DFT results

- AgCuBr6 (R-3): GGA-PBEsol near-Fermi-level density of states (DOS, window half-width ≈ 0.2 eV) 0.974 states/eV per atom
- U2Nb (I4/mmm): optPBE-vdW near-Fermi-level density of states (DOS, window half-width ≈ 0.2 eV) 2.444 states/eV per atom, mean carrier speed at the Fermi energy 1.943 10⁵ m/s
- W2CoPd2Si4 (P3m1): DFT-LDA near-Fermi-level density of states (DOS, window half-width ≈ 0.2 eV) 0.592 states/eV per atom
- Ta2Co (I4/mcm), -2% biaxial strain in the (110) plane: TM (remark: doubtful: the average over energy may be far from the value at the Fermi level itself, and can even change the other way) near-Fermi-level density of states (DOS, window half-width ≈ 0.2 eV) 0.843 states/eV per atom
- Co4Ni4N (I4/mmm): MS1 near-Fermi-level density of states (DOS, window half-width ≈ 0.2 eV) 0.614 states/eV per atom, spin polarisation near the Fermi level -51.45 %, largest local magnetic moment (spin contribution) 1.695 μ_B
- NpAl2 (Fd-3m): r2SCAN meta-GGA near-Fermi-level density of states (DOS, window half-width ≈ 0.2 eV) 0.786 states/eV per atom, spin polarisation near the Fermi level 37.65 %, largest local magnetic moment (spin contribution) 3.901 μ_B; vs lab value: ordered moment = 1.52 μB (polycrystal, for Np, 237Np Mössbauer hyperfine field)
- HfNi4S4 (I-42m), +1% biaxial strain in the (110) plane, other dimensions held: r²SCAN+rVV10 near-Fermi-level density of states (DOS, window half-width ≈ 0.2 eV) 0.845 states/eV per atom, E_strained − E_unstrained 2.402 meV per atom, avg. in-plane stress (+ = tension) 2.389 GPa
- WRu2Pt (Amm2): HSE03 near-Fermi-level density of states (DOS, window half-width ≈ 0.2 eV) 0.524 states/eV per atom
- PdNi3Ge2 (P4mm): SCAN near-Fermi-level density of states (DOS, window half-width ≈ 0.2 eV) 0.191 states/eV per atom
- AlGa (Amm2): GGA-PBEsol near-Fermi-level density of states (DOS, window half-width ≈ 0.2 eV) 0.368 states/eV per atom
- YRu3B2 (P6/mmm): PBEsol+SOC near-Fermi-level density of states (DOS, window half-width ≈ 0.2 eV) 0.634 states/eV per atom
- cubic Laves phase PuRu2: optB86b-vdW near-Fermi-level density of states (DOS, window half-width ≈ 0.2 eV) 2.520 states/eV per atom, spin polarisation near the Fermi level 57.18 %, largest local magnetic moment (spin contribution) 4.758 μ_B